1. C1 Hf1 N2 Ti2 in Imm2, No. 44, on the lattice of Ti2NbCN2: AM05 theoretical electronic band gap 0.00 eV
2. NaBiTi2O6 in Imm2, on the lattice of NaBiHf2O6: SCAN+rVV10 theoretical electronic band gap 2.95 eV; vs expt.: unstrained Bi0.5Na0.5TiO3 (rhombohedral perovskite, R3c): band gap 3.3 eV
3. S2 Te1 Zn3 in P3m1, No. 156: DFT (PBEsol) theoretical electronic band gap 0.21 eV
4. As7 Ga5 In2 in R3m, No. 160, on the lattice of In2Ga5P7: HSE06 hybrid DFT theoretical electronic band gap 1.36 eV
5. B3 P2 Sb1 in P3m1, No. 156, +1.5% biaxial strain in the (0001) plane, other dimensions held: sX-LDA theoretical electronic band gap 0.64 eV
6. Mg3SnS2Te2 in P3m1, at 6 GPa: evGW@r²SCAN theoretical electronic band gap 1.69 eV
7. Nb1 Pt1 in P4/nmm, No. 129, on the lattice of WPt: MS-PBEl theoretical electronic band gap 0.00 eV; vs expt.: unstrained Nb1 Pt1 (phase not stated): band gap 0 eV (a metal, no gap)
8. Ni1 Si1 in Pmmn, No. 59, +3.38% shear strain between [001] and [010]: r2SCAN meta-GGA theoretical electronic band gap 0.00 eV; vs expt.: unstrained Ni1 Si1 (Pnma): band gap 0 eV (a metal, no gap)
9. Ca4GaP in P4/mmm: r2SCAN meta-GGA theoretical electronic band gap 0.00 eV
10. Ag3 Ca1 Mg2 in P4/mmm, No. 123: rMS-RPBEl theoretical electronic band gap 0.00 eV
11. Ga2 S1 Se1 Te2 Zn1 in P1, No. 1, +1.6% biaxial strain in the (100) plane, other dimensions held: HSE06 hybrid DFT theoretical electronic band gap 1.74 eV
12. Al4 Cu1 in R-3m, No. 166: HISS theoretical electronic band gap 0.00 eV
13. Ti in Ibam, No. 72: r²SCAN+SOC theoretical electronic band gap 0.00 eV; vs expt.: Ti (hexagonal): band gap 0 eV (a metal, no gap)
14. Ac1 La1 Se4 Tl2 in P2/m, No. 10: HSE06 hybrid DFT theoretical electronic band gap 2.35 eV
15. ordered In$_{0.25}$Al$_{0.75}$As in Pmm2, No. 25: HSE06 hybrid DFT theoretical electronic band gap 1.99 eV
16. S8 Sn1 V2 W1 in Pmm2, No. 25: r²SCAN+D3(BJ) theoretical electronic band gap 0.00 eV
17. Al5 Bi2 P1 Sb2 in Imm2, No. 44: TPSS theoretical electronic band gap 0.59 eV
18. C1 Ge3 Si6 in Cm, No. 8, +3% uniaxial strain along [001], other dimensions held: GFN1-xTB (tight binding) theoretical electronic band gap 0.27 eV
19. As1 Cd1 In1 S1 in R3m, No. 160: DFT (PBEsol) (remark: doubtful: the gap is so narrow that the bands may be crossed or inverted) theoretical electronic band gap 0.04 eV
20. ScIn3GaN5 in R3m: DSH theoretical electronic band gap 1.46 eV
21. In1 Li1 Te2 in R-3m, No. 166, on the lattice of LiLuTe2: r2SCAN meta-GGA (remark: doubtful: the gap is so narrow that the bands may be crossed or inverted) theoretical electronic band gap 0.11 eV; vs expt.: unstrained In1 Li1 Te2 (chalcopyrite, I-42d): band gap 1.46 eV
22. ordered Hf$_{0.5}$Zr$_{0.5}$V$_{5}$ in C2/m, No. 12, +1.6% biaxial strain in the (001) plane, other dimensions held: DFT-LDA theoretical electronic band gap 0.00 eV
23. Na1 O4 Os1 Rb1 in I-4, No. 82: DD-r²SCANH theoretical electronic band gap 4.99 eV
24. Hf1 S4 Sn1 in P3m1, No. 156, -0.75% biaxial strain in the (0001) plane: GW (G0W0@HSE06) theoretical electronic band gap 2.32 eV
25. LiAlSe2 in P-3m1: DFT-LDA theoretical electronic band gap 1.72 eV; vs expt.: LiAlSe2 (Pna21): band gap 3.6 eV (powder, optical band gap)
26. Ag1 Cu1 Ti1 in I4mm, No. 107, on the lattice of ZrAgCu: PBEsol+SOC theoretical electronic band gap 0.00 eV
27. Al4SiC4 in P63mc, -1.5% biaxial strain in the (0001) plane: HSE06 hybrid DFT theoretical electronic band gap 1.89 eV; vs expt.: unstrained Al4SiC4 (hexagonal wurtzite-type Al4SiC4, P63mc): band gap 2.5 eV (phase modulated spectroscopic ellipsometry)
28. Rh1 W1 in Pmma, No. 51: HSE06 hybrid DFT theoretical electronic band gap 0.00 eV; vs expt.: Rh1 W1 (phase not stated): band gap 0 eV (a metal, no gap)
29. Rh2O3(II)-type Ga$_{2}$O$_{3}$, +1% uniaxial strain along [001]: rev-vdW-DF2 theoretical electronic band gap 2.40 eV; vs expt.: unstrained Ga2O3 (β, monoclinic): band gap 4.6 eV (direct, approximate)
30. TaW2Ru in F-43m: vdW-DF theoretical electronic band gap 0.00 eV
31. Ag3 F7 Si1 in Cm, No. 8, +3% biaxial strain in the (100) plane: HSE06 hybrid DFT theoretical electronic band gap 2.94 eV
32. scheelite-type BaWO$_{4}$, at 6 GPa: WC theoretical electronic band gap 4.51 eV